Calculated properties

PtCu2 (P-3m1), (11-20) surface, 6.7 Å film
functional: BLYP
calculated VBM–CBM gap: 0.00 eV

ordered Sn0.25Ge0.75C, sheet
functional: SCAN
calculated VBM–CBM gap: 2.24 eV

In3AlPSb3 (Amm2, orthorhombic)
functional: PBEsol0
remark: doubtful: the run may have ended in a false, metastable or unconverged electronic or spin state
calculated VBM–CBM gap: 0.18 eV

GaTe, sheet
functional: HSE06@PBE
calculated VBM–CBM gap: 2.01 eV

SnS2 (Fd-3m, cubic)
functional: DFT-HSE06
calculated VBM–CBM gap: 1.98 eV
measured: SnS2 (phase not stated): band gap 2.18 eV (bulk)

TaSi2, (001) film, slab thickness of about 8 Å
functional: rVV10
calculated VBM–CBM gap: 0.00 eV

Ta3Nb2VN6 (P321, trigonal)
functional: DFT-PBEsol
calculated VBM–CBM gap: 0.00 eV

ordered W0.25Mo0.75Se2 (Pmm2, orthorhombic)
functional: HSEsol
calculated VBM–CBM gap: 1.34 eV

VNbO4 (I-4m2, tetragonal)
functional: RPBE
calculated VBM–CBM gap: 0.00 eV

Ge2SbGaTe5 (P3m1)
functional: DFT (LDA)
calculated VBM–CBM gap: 0.00 eV

CaSi2, (11-20) film, roughly 8 Å in thickness, outermost Ca sites occupied by Cd
functional: DFT-PBEsol
calculated VBM–CBM gap: 0.00 eV

ordered GaP0.4As0.6(11-20) surface (R3m, rhombohedral), t_film = 7.9 Å
functional: PBEsol+D3
calculated VBM–CBM gap: 1.04 eV
measured: bulk GaP0.4As0.6 (alloy, F-43m): band gap 1.91 eV (300 K)